Simulation summary

When KNbSe2 in P63/mmc, #194 (-2% equibiaxial strain in (0001)) is calculated with DFT (PBE), the volume is 22.6 Å³/atom. Experiment gives unstrained KNbSe2 (P63/mmc) a volume of 22.34 Å³/atom (diffraction).
We ran DFT (PBE) on Mg3ZnO4 in Cmmm and found that its volume is 9.7 Å³/atom.
We ran PET-OMAD-S (machine-learned potential) on B4P3N in P-43m, #215 and found that its volume is 10.0 Å³/atom.
When In3BN4 in Pm, #6 is calculated with GFN1-xTB (tight binding), the volume is 14.3 Å³/atom.